According to PET-OMAD-S (machine-learned potential), hexagonal MoP (external pressure of 6 GPa) has a shear modulus (Hill average) of 123.2 GPa, a Young's modulus (Hill average) of 316.8 GPa, an elastic constant C11 of 338.4 GPa, an elastic constant C12 of 149.9 GPa, an elastic constant C13 of 208.4 GPa and an elastic constant C33 of 469.6 GPa. According to PET-OMAD-S (machine-learned potential), zinc-blende InAs (F-43m) has a shear modulus (Hill average) of 26.31 GPa, a Young's modulus (Hill average) of 67.93 GPa, an elastic constant C11 of 76.65 GPa, an elastic constant C12 of 42.99 GPa, an elastic constant C44 of 35.49 GPa and a Poisson's ratio (Hill average) of 0.291. In the lab, it shows a shear modulus of 31.4 GPa (zincblende, isotropic polycrystal average), a Young's modulus of 76 GPa (polycrystal), a C11 of 84.4 GPa (cubic), a C12 of 45.26 GPa (zinc blende, 300 K), a C44 of 39.59 GPa (zinc blende, 300 K) and a Poisson's ratio of 0.3. According to GGA-PBEsol, ScAlN₂ (R-3m) (ε_biax = -1.6% in the (0001) plane) has a shear modulus (Hill average) of 179.2 GPa, a Young's modulus (Hill average) of 437.0 GPa, an elastic constant C11 of 527.0 GPa, an elastic constant C12 of 148.4 GPa and an elastic constant C13 of 106.8 GPa. At the PET-MAD-S 1.6 (machine-learned potential) level, fcc Hf shows a shear modulus (Hill average) of 27.69 GPa, a Young's modulus (Hill average) of 74.10 GPa, an elastic constant C11 of 85.88 GPa, an elastic constant C12 of 71.42 GPa, an elastic constant C44 of 61.86 GPa and a Poisson's ratio (Hill average) of 0.338. When Hf (P63/mmc) is measured, the shear modulus is 55.8 GPa (single crystal, Hill average of measured single-crystal constants) and the Poisson's ratio is 0.29 (298 K). When Hf (hcp, P63/mmc) is measured, the Young's modulus is 138 GPa (294 K). According to EAM (force field), MoTaW₂ (P4/mmm) has a shear modulus (Hill average) of 122.8 GPa, a Young's modulus (Hill average) of 319.2 GPa, an elastic constant C11 of 434.2 GPa, an elastic constant C12 of 177.7 GPa, an elastic constant C13 of 188.3 GPa and an elastic constant C33 of 408.5 GPa. According to GGA-PBEsol, K2Te (Fm-3m) (at 4.5 GPa) has a shear modulus (Hill average) of 4.82 GPa, a Young's modulus (Hill average) of 13.78 GPa, an elastic constant C11 of 39.60 GPa, an elastic constant C12 of 29.14 GPa and an elastic constant C44 of 4.57 GPa. At the MEAM (force field) level, α-Mg shows a shear modulus (Hill average) of 18.91 GPa, a Young's modulus (Hill average) of 48.46 GPa, an elastic constant C11 of 63.08 GPa, an elastic constant C12 of 26.05 GPa, an elastic constant C13 of 21.24 GPa and an elastic constant C33 of 69.73 GPa. Experiment gives it a shear modulus of 17 GPa (hcp), a Young's modulus of 45 GPa (hcp, 298 K), a C11 of 59.3 GPa (at room temperature, on a single crystal), a C12 of 25.6 GPa (hexagonal, single crystal, 298 K), a C13 of 20.8 GPa (single crystal, 298 K, adiabatic) and a C33 of 61.55 GPa (hexagonal, single crystal, 298 K). According to PET-OMAD-S (machine-learned potential), LaScO₃ (P-6m2) has a shear modulus (Hill average) of 37.43 GPa, a Young's modulus (Hill average) of 102.1 GPa, an elastic constant C11 of 160.6 GPa, an elastic constant C12 of 112.0 GPa, an elastic constant C13 of 64.24 GPa and an elastic constant C33 of 347.4 GPa. According to PET-OMat-S (machine-learned potential), Ta₃NbC₂ (P3m1) has a shear modulus (Hill average) of 107.2 GPa, a Young's modulus (Hill average) of 277.8 GPa, an elastic constant C11 of 412.9 GPa, an elastic constant C12 of 116.0 GPa, an elastic constant C13 of 136.8 GPa and an elastic constant C33 of 435.3 GPa. According to PET-OMAD-S (machine-learned potential), rocksalt ZrN (external pressure of 5 GPa) has a shear modulus (Hill average) of 143.4 GPa, a Young's modulus (Hill average) of 364.9 GPa, an elastic constant C11 of 583.5 GPa, an elastic constant C12 of 107.9 GPa, an elastic constant C44 of 101.0 GPa and a Poisson's ratio (Hill average) of 0.272. In experiments on ZrN (Fm-3m) at ambient pressure, the shear modulus is 160 GPa, the C11 is 471 GPa (295 K, neutron scattering), the C12 is 88 GPa (295 K, neutron scattering), the C44 is 138 GPa (295 K, neutron scattering) and the Poisson's ratio is 0.25. In experiments on ZrN (fcc, Fm-3m) at ambient pressure, the Young's modulus is 510 GPa. At the LDA level, Ba₂NCl (R-3m) shows a shear modulus (Hill average) of 21.54 GPa, a Young's modulus (Hill average) of 56.73 GPa, an elastic constant C11 of 76.56 GPa, an elastic constant C12 of 33.73 GPa and an elastic constant C13 of 39.00 GPa. At the GGA-PBE level, Rb₂BrCl (P4/mmm) shows a shear modulus (Hill average) of 6.92 GPa, a Young's modulus (Hill average) of 17.60 GPa, a highest zone-centre vibration of the computed cell of 95.69 cm⁻¹, a Poisson's ratio (Hill average) of 0.272, a longitudinal speed of sound in a polycrystal of 2.744 km/s and a transverse speed of sound in a polycrystal of 1.535 km/s.